Relaxed structures from a DFT study of Li on C's site in Si2CN4 (Aea2)

They can include metastable forms and reference structures, such as a clean host or a free molecule. Learned potentials proposed many of the starting structures, and made any amorphous part.

A periodic cell (C11LiN48Si24, charge -3), relaxed in r2SCAN with forces of up to 0.11 eV/Å left:
84
Lattice="10.9346 0 0 5.4673 -6.963 -7.2743 5.4673 6.963 -7.2743" pbc="T T T"
C 16.403 -0.001 -14.348
Li 10.933 -0.001 -13.466
N 13.87 -1.18 -11.79
N 18.939 1.181 -11.791
C 13.712 0.018 -11.666
C 19.094 -0.017 -11.665
N 19.244 -1.198 -11.472
N 13.56 1.198 -11.477
Si 7.751 -4.017 -9.784
Si 10.469 -2.817 -9.774
Si 11.401 2.817 -9.774
Si 14.118 4.018 -9.786
Si 13.16 -4.214 -9.74
Si 15.91 -2.854 -9.69
Si 16.893 2.856 -9.689
Si 8.71 4.214 -9.739
N 11.024 -1.207 -9.603
C 10.936 -0.001 -9.623
N 10.848 1.206 -9.604
N 16.18 -1.188 -9.405
C 16.4 0.002 -9.434
N 16.621 1.191 -9.398
N 11.658 -3.813 -8.974
N 17.159 -3.792 -8.953
N 14.389 -3.275 -8.975
N 8.961 -3.069 -8.978
N 12.909 3.068 -8.979
N 7.481 3.276 -8.976
N 10.212 3.811 -8.974
N 15.644 3.795 -8.955
Si 11.46 -4.152 -7.296
Si 14.205 -2.946 -7.298
Si 8.872 -2.565 -7.328
N 9.012 -0.863 -7.339
N 12.858 0.863 -7.342
Si 12.998 2.565 -7.328
Si 7.663 2.946 -7.298
Si 10.41 4.151 -7.296
Si 6.23 -3.999 -7.205
C 13.324 -0.236 -7.196
C 8.545 0.236 -7.195
Si 15.639 3.999 -7.206
N 10.958 -5.758 -7.042
N 13.748 -1.348 -7.007
N 8.12 1.349 -7.008
N 10.912 5.756 -7.049
N 15.71 -3.201 -6.569
N 6.159 3.2 -6.568
N 12.995 -3.929 -6.542
N 7.535 -3.097 -6.492
N 10.321 -3.121 -6.545
N 11.55 3.12 -6.544
N 14.335 3.098 -6.492
N 8.874 3.928 -6.542
N 6.566 -5.376 -6.316
N 15.301 5.373 -6.316
Si 7.469 -4.347 -5.123
Si 14.399 4.347 -5.12
Si 4.903 -2.816 -4.9
Si 6.032 2.818 -4.898
Si 13.109 -4.18 -4.836
Si 10.333 -2.845 -4.84
Si 11.536 2.844 -4.84
Si 8.762 4.18 -4.837
N 5.14 -1.156 -4.657
C 5.467 0.001 -4.682
N 10.702 -1.188 -4.551
C 10.936 0 -4.581
N 5.794 1.159 -4.646
N 11.169 1.187 -4.547
N 8.846 -3.298 -4.162
N 13.022 3.299 -4.161
N 11.595 -3.785 -4.101
N 6.127 -3.701 -4.115
N 3.377 -3.154 -4.134
N 7.559 3.157 -4.133
N 4.809 3.703 -4.115
N 10.274 3.784 -4.101
N 8.187 -1.299 -2.3
C 8.114 -0.1 -2.275
C 2.821 0.099 -2.274
N 2.742 1.298 -2.304
N 2.912 -1.109 -2.195
N 8.027 1.11 -2.201

A periodic cell (C11LiN48Si24, charge -1), relaxed in r2SCAN with forces of up to 0.26 eV/Å left:
84
Lattice="10.9346 0 0 5.4673 -6.963 -7.2743 5.4673 6.963 -7.2743" pbc="T T T"
C 16.384 0.009 -14.292
N 13.703 -1.206 -12.179
C 13.613 -0.03 -11.886
N 18.989 1.289 -11.89
C 19.163 0.097 -11.847
N 19.324 -1.093 -11.725
N 13.521 1.14 -11.606
Si 7.63 -4.172 -9.742
Si 13.113 -4.115 -9.683
Si 15.9 -2.858 -9.658
Si 10.345 -2.822 -9.665
Si 11.487 2.813 -9.655
Si 16.874 2.876 -9.665
Si 8.724 4.154 -9.666
Si 14.195 4.191 -9.703
C 16.39 0.008 -9.455
N 10.677 -1.186 -9.362
N 16.313 -1.205 -9.423
C 10.894 0.001 -9.387
N 16.464 1.219 -9.446
N 11.107 1.189 -9.342
N 17.043 -3.968 -8.954
N 7.507 3.145 -8.956
N 11.59 -3.768 -8.933
N 8.83 -3.237 -8.928
N 14.339 -3.135 -8.948
N 13.011 3.191 -8.933
N 10.256 3.801 -8.946
N 15.725 3.951 -8.949
Si 5.935 -4.697 -7.263
Si 11.44 -4.108 -7.253
Si 14.254 -2.82 -7.253
Si 7.599 2.793 -7.269
Si 10.413 4.128 -7.269
Si 15.946 4.678 -7.29
Si 8.596 -2.929 -7.246
Si 13.242 2.909 -7.247
N 16.282 6.266 -7.231
Li 7.304 6.23 -7.082
N 5.926 -6.354 -7.004
N 11.15 -5.769 -6.995
N 8.151 -1.292 -6.977
N 14.05 -1.13 -6.994
C 8.002 -0.089 -7.025
C 13.841 0.066 -6.999
N 7.833 1.113 -7.023
N 13.647 1.263 -6.953
N 10.657 5.791 -6.984
N 7.474 -4.039 -6.518
N 12.93 -3.665 -6.506
N 15.7 -3.428 -6.518
N 10.167 -3.195 -6.524
N 11.669 3.215 -6.529
N 6.152 3.388 -6.532
N 8.912 3.674 -6.533
N 14.379 4.014 -6.542
Si 4.958 -2.869 -4.896
Si 10.349 -2.8 -4.855
Si 5.953 2.881 -4.9
Si 11.468 2.866 -4.858
Si 8.706 4.108 -4.874
Si 14.203 4.259 -4.855
Si 7.64 -4.226 -4.815
Si 13.116 -4.052 -4.834
N 5.369 -1.207 -4.752
C 5.481 0.001 -4.762
N 10.681 -1.15 -4.654
C 10.895 0.038 -4.66
N 5.596 1.209 -4.737
N 11.108 1.226 -4.623
N 6.138 -3.818 -4.061
N 11.593 -3.727 -4.083
N 8.85 -3.194 -4.106
N 3.414 -3.083 -4.085
N 7.477 3.19 -4.089
N 12.967 3.266 -4.119
N 4.752 3.809 -4.072
N 10.222 3.817 -4.096
N 2.683 1.159 -2.45
N 8.206 -1.169 -2.27
C 2.759 -0.015 -2.22
C 8.137 0.031 -2.212
N 8.03 1.232 -2.118
N 2.846 -1.198 -1.913

A periodic cell (C11LiN48Si24, charge +1), relaxed in r2SCAN with forces of up to 0.16 eV/Å left:
84
Lattice="10.9346 0 0 5.4673 -6.963 -7.2743 5.4673 6.963 -7.2743" pbc="T T T"
C 16.369 0.082 -14.272
C 19.126 0.032 -11.876
N 19.041 1.232 -11.919
N 13.88 -1.198 -11.832
N 19.204 -1.169 -11.778
C 13.673 -0.012 -11.805
N 13.465 1.174 -11.714
Si 7.701 -4.156 -9.684
Si 13.112 -4.093 -9.665
Si 15.906 -2.867 -9.668
Si 10.379 -2.734 -9.658
Si 16.945 2.764 -9.676
Si 11.469 2.891 -9.654
Si 8.711 4.147 -9.677
Si 14.22 4.197 -9.688
N 16.361 -1.245 -9.409
N 10.692 -1.096 -9.391
C 16.408 -0.038 -9.425
C 10.893 0.093 -9.383
N 16.447 1.175 -9.386
N 11.084 1.283 -9.308
N 15.796 3.898 -8.955
N 17.09 -3.919 -8.935
N 11.614 -3.686 -8.917
N 8.868 -3.152 -8.91
N 14.372 -3.167 -8.928
N 7.54 3.102 -8.933
N 13.002 3.267 -8.922
N 10.253 3.904 -8.935
Si 14.238 -2.784 -7.255
Si 13.17 2.888 -7.254
Si 5.989 -4.337 -7.245
Si 11.458 -4.061 -7.247
Si 8.684 -2.822 -7.224
Si 7.676 2.817 -7.237
Si 10.405 4.218 -7.245
Si 15.891 4.238 -7.249
N 11.076 -5.687 -6.983
N 13.999 -1.118 -7.019
C 13.773 0.07 -7.034
N 13.56 1.262 -6.996
N 10.716 5.852 -6.957
N 8.226 -1.219 -6.922
C 8.079 -0.02 -6.948
N 7.912 1.177 -6.906
N 5.278 6.096 -6.89
N 7.521 -3.896 -6.498
N 12.969 -3.683 -6.502
N 15.726 -3.279 -6.504
N 10.239 -3.089 -6.493
N 6.181 3.322 -6.487
N 11.653 3.259 -6.518
N 8.91 3.771 -6.497
N 14.381 3.9 -6.509
Si 11.49 2.841 -4.864
Si 7.668 -4.173 -4.799
Si 13.155 -4.11 -4.845
Si 4.953 -2.809 -4.845
Si 10.409 -2.812 -4.81
N 11.137 1.169 -4.755
Si 5.977 2.874 -4.82
Si 8.747 4.133 -4.818
Si 14.192 4.202 -4.809
N 5.324 -1.161 -4.675
C 5.437 0.042 -4.686
N 5.539 1.248 -4.654
C 10.971 -0.008 -4.619
N 10.829 -1.197 -4.351
N 6.163 -3.752 -4.06
N 11.63 -3.805 -4.075
N 8.89 -3.168 -4.075
N 3.431 -3.139 -4.078
N 7.505 3.186 -4.073
N 13 3.163 -4.088
N 10.257 3.738 -4.069
N 4.776 3.861 -4.062
Li 11.232 -1.045 -2.256
C 2.702 -0.021 -2.19
C 8.218 0.056 -2.153
N 2.714 1.179 -2.189
N 2.584 -1.239 -2.141
N 8.567 -1.105 -2.14
N 7.922 1.219 -2.102
N 11.041 -0.007 -0.404

A periodic cell (C11LiN48Si24, charge +3), relaxed in r2SCAN with forces of up to 0.16 eV/Å left:
84
Lattice="10.9346 0 0 5.4673 -6.963 -7.2743 5.4673 6.963 -7.2743" pbc="T T T"
C 16.396 0 -14.255
N 19.771 -1.015 -11.957
N 13.026 1.027 -11.987
N 13.892 -1.226 -11.856
C 13.537 -0.087 -11.949
C 19.25 0.097 -11.937
N 18.896 1.236 -11.856
Li 10.879 0.018 -11.564
Si 15.84 -2.791 -9.769
Si 16.949 2.802 -9.766
Si 13.165 -4.201 -9.704
Si 7.716 -4.097 -9.742
Si 10.459 -2.848 -9.686
Si 11.408 2.836 -9.694
Si 14.136 4.095 -9.744
Si 8.701 4.197 -9.7
N 16.268 -1.192 -9.5
C 16.392 0.006 -9.53
N 10.944 1.196 -9.493
N 16.515 1.204 -9.497
N 10.912 -1.216 -9.413
C 10.933 -0.009 -9.367
N 11.641 -3.855 -8.959
N 17.105 -3.723 -8.988
N 14.356 -3.167 -8.98
N 8.924 -3.147 -8.964
N 12.942 3.128 -8.963
N 7.501 3.172 -8.98
N 15.686 3.738 -8.99
N 10.222 3.831 -8.961
N 5.587 -6.495 -7.345
Si 11.473 -4.171 -7.273
Si 6.1 -3.67 -7.341
Si 8.786 -2.796 -7.291
Si 14.166 -2.788 -7.32
Si 7.691 2.796 -7.318
Si 13.078 2.801 -7.284
Si 15.766 3.706 -7.341
Si 10.389 4.165 -7.279
N 16.346 6.334 -7.341
N 8.258 -1.226 -7.014
N 13.879 -1.161 -7.022
C 8.129 -0.025 -7.045
C 13.732 0.034 -7.035
N 7.967 1.168 -7.021
N 13.614 1.236 -6.991
N 10.776 5.767 -6.955
N 11.082 -5.767 -6.924
N 7.541 -3.811 -6.54
N 12.992 -3.766 -6.548
N 15.689 -3.189 -6.522
N 10.274 -3.147 -6.547
N 6.169 3.2 -6.521
N 11.588 3.151 -6.544
N 8.871 3.769 -6.548
N 14.32 3.832 -6.54
Si 7.599 -4.222 -4.851
Si 13.11 -4.068 -4.87
Si 10.355 -2.796 -4.865
Si 11.505 2.803 -4.863
Si 8.748 4.08 -4.871
Si 4.917 -2.784 -4.823
Si 6.009 2.797 -4.822
Si 14.261 4.232 -4.847
C 5.458 0.009 -4.66
N 5.386 -1.193 -4.646
N 10.559 -1.148 -4.558
C 10.923 0.004 -4.589
N 5.528 1.211 -4.633
N 11.286 1.158 -4.557
N 6.099 -3.803 -4.106
N 11.61 -3.715 -4.129
N 8.869 -3.329 -4.118
N 3.399 -3.128 -4.109
N 7.529 3.134 -4.111
N 12.994 3.332 -4.116
N 10.25 3.729 -4.132
N 4.83 3.822 -4.104
N 2.572 1.237 -2.252
N 8.308 -1.246 -2.248
C 2.708 0.039 -2.228
C 8.214 -0.043 -2.233
N 2.814 -1.159 -2.13
N 8.142 1.159 -2.145

A periodic cell (C11LiN48Si24, atomic moments summing to 0.6 μB), relaxed in r2SCAN with forces of up to 0.19 eV/Å left:
84
Lattice="10.9346 0 0 5.4673 -6.963 -7.2743 5.4673 6.963 -7.2743" pbc="T T T"
C 16.382 0.01 -14.291
N 13.68 -1.221 -12.208
C 13.601 -0.044 -11.904
C 19.159 0.102 -11.851
N 19.005 1.296 -11.902
N 19.313 -1.09 -11.73
N 13.496 1.125 -11.633
Si 7.64 -4.193 -9.747
Si 13.114 -4.11 -9.681
Si 15.895 -2.852 -9.664
Si 10.344 -2.816 -9.657
Si 11.488 2.811 -9.652
Si 16.878 2.859 -9.675
Si 8.72 4.141 -9.66
Si 14.19 4.203 -9.712
C 16.395 0 -9.45
N 16.355 -1.215 -9.417
C 10.893 0.004 -9.371
N 16.43 1.215 -9.442
N 10.657 -1.18 -9.349
N 11.124 1.188 -9.329
N 17.036 -3.994 -8.955
N 7.505 3.119 -8.956
N 15.737 3.968 -8.953
N 11.591 -3.765 -8.934
N 8.826 -3.249 -8.928
N 14.338 -3.119 -8.948
N 13.017 3.201 -8.935
N 10.257 3.801 -8.947
Si 5.918 -4.612 -7.28
Si 11.438 -4.113 -7.256
Si 14.238 -2.801 -7.256
Si 7.61 2.768 -7.27
Si 13.249 2.915 -7.25
Si 10.417 4.133 -7.271
Si 15.936 4.594 -7.302
Si 8.597 -2.938 -7.247
N 16.19 6.318 -7.231
N 5.998 -6.469 -7.145
Li 7.386 6.094 -7.067
N 11.167 -5.773 -6.991
N 8.134 -1.311 -6.972
N 14.076 -1.114 -6.987
C 7.978 -0.109 -7.014
C 13.867 0.083 -6.993
N 7.799 1.092 -7.007
N 10.634 5.795 -6.986
N 13.678 1.282 -6.947
N 7.459 -4.063 -6.524
N 12.924 -3.649 -6.507
N 15.689 -3.436 -6.512
N 10.159 -3.208 -6.523
N 11.684 3.228 -6.531
N 6.161 3.406 -6.527
N 8.916 3.66 -6.538
N 14.399 4.032 -6.539
Si 4.956 -2.86 -4.882
Si 10.351 -2.801 -4.859
Si 5.951 2.88 -4.886
Si 11.469 2.859 -4.865
Si 8.71 4.095 -4.877
Si 7.644 -4.228 -4.809
Si 13.117 -4.046 -4.838
N 5.381 -1.204 -4.771
C 5.478 0.006 -4.771
Si 14.198 4.264 -4.839
N 10.684 -1.152 -4.659
C 10.897 0.035 -4.669
N 5.577 1.215 -4.739
N 11.108 1.224 -4.631
N 6.137 -3.826 -4.065
N 11.594 -3.731 -4.085
N 8.851 -3.198 -4.107
N 3.411 -3.074 -4.082
N 7.478 3.183 -4.089
N 12.969 3.255 -4.117
N 4.754 3.824 -4.07
N 10.227 3.814 -4.096
N 2.665 1.131 -2.436
N 8.225 -1.156 -2.268
C 2.735 -0.041 -2.199
C 8.151 0.044 -2.208
N 8.055 1.244 -2.103
N 2.799 -1.224 -1.879

A periodic cell (C11LiN48Si24, charge +2, atomic moments summing to 0.7 μB), relaxed in r2SCAN with forces of up to 0.27 eV/Å left:
84
Lattice="10.9346 0 0 5.4673 -6.963 -7.2743 5.4673 6.963 -7.2743" pbc="T T T"
C 16.364 0.076 -14.279
C 19.128 0.015 -11.889
N 19.05 1.217 -11.911
N 13.873 -1.184 -11.839
N 19.203 -1.187 -11.813
C 13.675 0.003 -11.843
N 13.474 1.193 -11.788
Si 7.728 -4.149 -9.698
Si 13.117 -4.105 -9.681
Si 15.868 -2.819 -9.726
Si 10.407 -2.733 -9.682
Si 16.942 2.754 -9.685
Si 11.457 2.887 -9.656
Si 8.692 4.145 -9.676
Si 14.22 4.201 -9.688
N 16.348 -1.234 -9.418
N 10.703 -1.101 -9.401
C 16.392 -0.028 -9.437
C 10.902 0.089 -9.396
N 16.433 1.179 -9.387
N 11.091 1.278 -9.322
N 15.785 3.861 -8.954
N 17.103 -3.815 -8.939
N 11.628 -3.69 -8.926
N 8.901 -3.16 -8.92
N 14.374 -3.162 -8.944
N 7.53 3.095 -8.938
N 12.987 3.279 -8.935
N 10.236 3.901 -8.946
Si 11.483 -4.086 -7.26
Si 6.111 -3.72 -7.281
Si 14.185 -2.76 -7.281
Si 13.129 2.875 -7.27
Si 10.388 4.222 -7.256
Si 8.792 -2.781 -7.247
Si 7.678 2.799 -7.247
Si 15.867 4.092 -7.245
C 13.72 0.065 -7.052
N 11.078 -5.695 -6.987
N 13.944 -1.122 -7.019
C 8.137 -0.016 -6.968
N 13.509 1.25 -7.028
N 10.7 5.85 -6.964
N 8.263 -1.218 -6.946
N 7.982 1.175 -6.917
N 5.295 5.865 -6.871
N 7.567 -3.809 -6.492
N 12.995 -3.721 -6.509
N 15.708 -3.179 -6.487
N 10.291 -3.091 -6.488
N 6.17 3.217 -6.493
N 11.626 3.254 -6.525
N 8.884 3.788 -6.518
N 14.359 3.83 -6.509
Si 11.482 2.833 -4.873
Si 7.672 -4.152 -4.782
Si 13.153 -4.136 -4.845
Si 4.936 -2.779 -4.784
Si 10.427 -2.811 -4.803
Si 5.982 2.852 -4.811
Si 8.729 4.146 -4.844
Si 14.191 4.184 -4.822
N 11.127 1.169 -4.736
N 5.32 -1.159 -4.605
C 5.432 0.044 -4.617
C 10.98 -0.011 -4.609
N 5.536 1.243 -4.578
N 10.86 -1.204 -4.35
N 6.154 -3.755 -4.066
N 11.631 -3.821 -4.08
N 8.897 -3.158 -4.079
N 3.415 -3.148 -4.079
N 7.51 3.189 -4.085
N 12.993 3.157 -4.091
N 10.244 3.742 -4.099
N 4.781 3.854 -4.079
Li 11.245 -1.132 -2.265
N 2.565 -1.237 -2.153
C 2.672 -0.018 -2.186
C 8.238 0.056 -2.159
N 2.66 1.182 -2.163
N 8.606 -1.1 -2.146
N 7.933 1.215 -2.107
N 11.049 -0.198 -0.304

A periodic cell (C11LiN48Si24, charge +3), relaxed in r2SCAN with forces of up to 0.35 eV/Å left:
84
Lattice="10.9346 0 0 5.4673 -6.963 -7.2743 5.4673 6.963 -7.2743" pbc="T T T"
N 11.112 -0.076 -14.355
C 16.443 -0.012 -14.313
N 19.151 1.171 -12.187
N 13.535 1.131 -11.955
C 13.663 -0.068 -11.903
C 19.221 -0.022 -11.943
N 13.766 -1.268 -11.82
N 19.312 -1.208 -11.778
Si 7.72 -4.188 -9.696
Si 13.193 -4.137 -9.664
Si 10.439 -2.806 -9.688
Si 15.892 -2.79 -9.737
Si 11.482 2.811 -9.681
Si 16.989 2.764 -9.73
Si 8.739 4.121 -9.689
Si 14.216 4.157 -9.727
N 10.788 -1.189 -9.391
N 16.377 -1.208 -9.441
C 10.986 0 -9.398
C 16.435 -0.006 -9.446
N 16.495 1.199 -9.379
N 11.186 1.19 -9.341
N 11.653 -3.805 -8.963
N 17.108 -3.788 -8.965
N 8.921 -3.198 -8.951
N 14.382 -3.094 -8.958
N 15.75 3.764 -8.952
N 7.545 3.105 -8.949
N 12.992 3.25 -8.94
N 10.261 3.795 -8.948
Si 11.488 -4.145 -7.296
Si 6.1 -3.849 -7.306
Si 8.8 -2.835 -7.28
Si 14.215 -2.746 -7.287
Si 7.723 2.75 -7.276
Si 13.094 2.838 -7.281
Si 15.796 3.642 -7.298
Si 10.387 4.139 -7.269
N 5.803 -5.94 -7.112
Li 13.472 -5.856 -7.026
N 11.395 -5.829 -7.023
N 8.403 -1.243 -6.959
C 8.206 -0.056 -7.004
C 13.762 0.06 -7.02
N 7.991 1.128 -6.981
N 13.632 1.26 -7.039
N 10.646 5.8 -6.993
N 13.924 -1.134 -6.938
N 13.03 -3.783 -6.566
N 7.559 -3.802 -6.516
N 10.278 -3.242 -6.518
N 15.721 -3.218 -6.509
N 6.189 3.123 -6.488
N 11.62 3.193 -6.514
N 8.891 3.744 -6.519
N 14.349 3.822 -6.511
Si 13.197 -4.14 -4.873
Si 10.453 -2.86 -4.852
Si 7.714 -4.197 -4.828
Si 4.979 -2.85 -4.809
Si 6.022 2.761 -4.777
Si 11.479 2.779 -4.846
Si 8.738 4.088 -4.84
Si 14.224 4.119 -4.794
N 10.859 -1.25 -4.59
N 5.396 -1.239 -4.612
C 5.475 -0.037 -4.61
C 10.985 -0.05 -4.633
N 5.549 1.167 -4.558
N 11.112 1.15 -4.611
N 6.186 -3.851 -4.098
N 11.674 -3.863 -4.124
N 3.457 -3.2 -4.09
N 8.935 -3.22 -4.097
N 7.562 3.062 -4.079
N 13.013 3.119 -4.097
N 4.824 3.799 -4.094
N 10.269 3.767 -4.109
N 8.489 -1.131 -2.287
N 2.829 -1.234 -2.161
C 2.7 -0.038 -2.155
C 8.323 0.046 -2.147
N 2.535 1.156 -2.056
N 8.188 1.233 -1.861

A periodic cell (C11LiN48Si24, charge +3), relaxed in r2SCAN with forces of up to 0.31 eV/Å left:
84
Lattice="10.9346 0 0 5.4673 -6.963 -7.2743 5.4673 6.963 -7.2743" pbc="T T T"
C 16.337 0.03 -14.284
N 19.81 -1.085 -12.077
C 13.563 -0.049 -11.966
C 19.286 0.024 -11.993
N 13.604 1.15 -11.952
N 13.398 -1.267 -11.938
N 18.858 1.137 -11.876
Li 11.214 -1.281 -11.697
Si 16.963 2.83 -9.765
Si 13.152 -4.191 -9.682
Si 7.676 -4.089 -9.748
Si 10.426 -2.875 -9.697
Si 15.813 -2.738 -9.74
Si 11.426 2.784 -9.692
Si 14.141 4.139 -9.709
Si 8.726 4.178 -9.737
N 10.888 -1.227 -9.649
C 10.944 -0.025 -9.455
C 16.388 0.048 -9.455
N 16.205 -1.14 -9.42
N 16.567 1.239 -9.411
N 11.023 1.166 -9.315
N 11.619 -3.841 -8.956
N 17.078 -3.708 -9.002
N 8.898 -3.148 -8.97
N 14.33 -3.142 -8.968
N 12.955 3.122 -8.967
N 7.506 3.215 -8.977
N 10.237 3.816 -8.979
N 15.696 3.753 -8.976
N 5.747 -5.912 -7.275
Si 11.439 -4.152 -7.268
Si 6.075 -3.857 -7.347
Si 8.765 -2.783 -7.293
Si 14.166 -2.838 -7.285
Si 13.029 2.748 -7.292
Si 7.71 2.808 -7.327
Si 15.75 3.578 -7.34
Si 10.377 4.183 -7.297
N 5.539 6.923 -7.245
C 8.164 -0.006 -7.072
N 8.054 1.192 -7.065
N 8.255 -1.209 -7.024
C 13.673 -0.036 -6.999
N 13.463 1.153 -7.011
N 10.751 5.793 -6.997
N 10.973 -5.733 -6.945
N 13.906 -1.216 -6.926
N 8.856 3.812 -6.554
N 7.54 -3.804 -6.547
N 12.973 -3.824 -6.549
N 15.691 -3.281 -6.531
N 10.267 -3.095 -6.543
N 6.165 3.121 -6.517
N 11.565 3.18 -6.543
N 14.313 3.697 -6.541
Si 13.115 -4.15 -4.876
Si 10.396 -2.739 -4.861
Si 11.423 2.894 -4.857
Si 8.653 4.124 -4.879
Si 14.235 4.168 -4.877
Si 7.7 -4.167 -4.85
Si 4.944 -2.915 -4.842
Si 6.006 2.681 -4.822
C 5.483 -0.115 -4.658
N 5.423 -1.316 -4.633
N 10.708 -1.107 -4.565
C 10.909 0.084 -4.564
N 5.536 1.093 -4.64
N 11.11 1.275 -4.491
N 6.147 -3.932 -4.122
N 11.616 -3.74 -4.138
N 3.425 -3.226 -4.119
N 8.874 -3.158 -4.111
N 7.516 3.064 -4.105
N 12.949 3.332 -4.12
N 4.822 3.751 -4.13
N 10.196 3.901 -4.141
N 2.899 -1.143 -2.275
C 2.714 0.047 -2.284
N 2.5 1.237 -2.22
N 8.336 -1.221 -2.088
C 8.214 -0.021 -2.124
N 8.119 1.179 -2.07

A periodic cell (C11LiN48Si24, charge +1), relaxed in r2SCAN with forces of up to 0.36 eV/Å left:
84
Lattice="10.9346 0 0 5.4673 -6.963 -7.2743 5.4673 6.963 -7.2743" pbc="T T T"
N 21.285 0.129 -14.378
C 16.485 -0.026 -14.308
N 19.109 1.201 -12.12
N 13.813 -1.268 -11.859
C 13.664 -0.072 -11.878
C 19.199 0.012 -11.884
N 13.506 1.123 -11.839
N 19.31 -1.171 -11.698
Si 7.693 -4.188 -9.698
Si 13.166 -4.128 -9.684
Si 10.415 -2.806 -9.672
Si 15.918 -2.83 -9.703
Si 11.514 2.816 -9.677
Si 16.954 2.806 -9.694
Si 8.76 4.119 -9.687
Si 14.245 4.162 -9.731
C 16.425 -0.006 -9.464
N 10.767 -1.184 -9.368
N 16.369 -1.213 -9.448
C 10.985 0.002 -9.397
N 11.205 1.187 -9.364
N 16.481 1.203 -9.427
N 17.094 -3.864 -8.957
N 11.641 -3.791 -8.954
N 14.375 -3.12 -8.96
N 7.55 3.114 -8.954
N 15.772 3.866 -8.956
N 8.893 -3.195 -8.947
N 13.029 3.239 -8.941
N 10.281 3.776 -8.94
Si 5.991 -4.315 -7.284
Si 11.498 -4.155 -7.285
Si 8.721 -2.872 -7.267
Si 14.253 -2.753 -7.282
Si 7.67 2.783 -7.266
Si 13.202 2.89 -7.264
Si 10.418 4.12 -7.262
Si 15.906 4.25 -7.285
N 5.509 6.078 -7.221
Li 13.905 -5.87 -7.019
N 11.418 -5.84 -7.017
N 8.362 -1.244 -6.955
N 13.972 -1.116 -6.987
C 8.122 -0.059 -6.995
C 13.806 0.082 -7.016
N 7.868 1.124 -6.977
N 13.653 1.28 -6.987
N 10.688 5.782 -6.993
N 7.522 -3.891 -6.535
N 13.023 -3.743 -6.55
N 10.249 -3.261 -6.527
N 15.726 -3.277 -6.523
N 11.677 3.202 -6.522
N 6.185 3.309 -6.51
N 8.926 3.695 -6.516
N 14.381 3.945 -6.516
Si 13.181 -4.112 -4.859
Si 10.433 -2.86 -4.864
Si 4.989 -2.846 -4.857
Si 5.999 2.828 -4.851
Si 11.506 2.791 -4.857
Si 7.695 -4.215 -4.849
Si 8.761 4.08 -4.846
Si 14.225 4.171 -4.804
N 5.376 -1.208 -4.678
C 5.468 -0.003 -4.705
C 10.983 -0.039 -4.669
N 5.556 1.204 -4.689
N 10.817 -1.234 -4.643
N 11.149 1.155 -4.642
N 6.193 -3.817 -4.086
N 11.663 -3.822 -4.105
N 3.465 -3.181 -4.093
N 8.923 -3.228 -4.109
N 7.54 3.099 -4.096
N 13.021 3.154 -4.103
N 10.281 3.746 -4.098
N 4.812 3.818 -4.081
N 8.428 -1.139 -2.297
C 2.746 -0.039 -2.172
C 8.27 0.043 -2.185
N 2.879 -1.236 -2.141
N 2.616 1.159 -2.142
N 8.129 1.232 -1.939

A periodic cell (C11LiN48Si24, charge +1), relaxed in r2SCAN with forces of up to 0.26 eV/Å left:
84
Lattice="10.9346 0 0 5.4673 -6.963 -7.2743 5.4673 6.963 -7.2743" pbc="T T T"
N 11.538 -0.091 -14.376
C 16.336 0.045 -14.308
N 13.702 -1.196 -12.11
C 13.597 -0.008 -11.87
C 19.152 0.089 -11.887
N 19.024 1.288 -11.888
N 19.287 -1.109 -11.827
N 13.469 1.172 -11.684
Si 7.639 -4.153 -9.734
Si 13.126 -4.109 -9.681
Si 10.363 -2.798 -9.672
Si 15.879 -2.808 -9.684
Si 11.459 2.826 -9.675
Si 16.895 2.834 -9.709
Si 8.709 4.149 -9.679
Si 14.172 4.197 -9.714
C 16.384 0.016 -9.462
N 10.676 -1.167 -9.365
N 16.336 -1.193 -9.431
C 10.888 0.02 -9.393
N 11.095 1.208 -9.359
N 16.425 1.226 -9.443
N 17.054 -3.871 -8.954
N 14.338 -3.103 -8.955
N 7.5 3.126 -8.963
N 10.239 3.817 -8.95
N 15.718 3.889 -8.963
N 11.602 -3.758 -8.946
N 8.85 -3.227 -8.937
N 12.983 3.208 -8.946
Si 5.949 -4.344 -7.269
Si 11.465 -4.096 -7.268
Si 8.666 -2.878 -7.261
Si 14.22 -2.762 -7.269
Si 7.629 2.77 -7.282
Si 13.154 2.886 -7.267
Si 10.383 4.17 -7.28
Si 15.858 4.251 -7.294
N 16.054 6.151 -7.203
N 11.191 -5.762 -7
N 8.226 -1.26 -6.994
N 13.993 -1.104 -6.99
C 8.063 -0.064 -7.011
C 13.753 0.081 -7
N 7.885 1.135 -6.971
Li 8.102 5.944 -7.014
N 10.464 5.858 -7.01
N 13.528 1.269 -6.95
N 7.493 -3.934 -6.522
N 12.956 -3.671 -6.52
N 15.703 -3.271 -6.516
N 10.204 -3.185 -6.528
N 6.156 3.318 -6.52
N 11.633 3.277 -6.525
N 8.858 3.759 -6.548
N 14.355 3.914 -6.529
Si 13.127 -4.059 -4.851
Si 4.942 -2.807 -4.857
Si 10.371 -2.786 -4.861
Si 5.956 2.866 -4.85
Si 11.45 2.868 -4.861
Si 8.703 4.12 -4.854
Si 7.644 -4.166 -4.817
Si 14.182 4.233 -4.836
N 5.369 -1.175 -4.681
C 5.46 0.029 -4.704
C 10.898 0.045 -4.668
N 5.549 1.236 -4.682
N 10.721 -1.148 -4.637
N 11.074 1.239 -4.644
N 6.13 -3.79 -4.08
N 11.602 -3.74 -4.102
N 8.861 -3.167 -4.106
N 3.402 -3.074 -4.091
N 7.484 3.185 -4.091
N 12.961 3.238 -4.116
N 4.759 3.845 -4.086
N 10.22 3.829 -4.101
N 2.569 1.151 -2.344
N 8.28 -1.153 -2.211
C 2.687 -0.03 -2.191
C 8.182 0.048 -2.187
N 8.076 1.247 -2.106
N 2.792 -1.22 -1.912
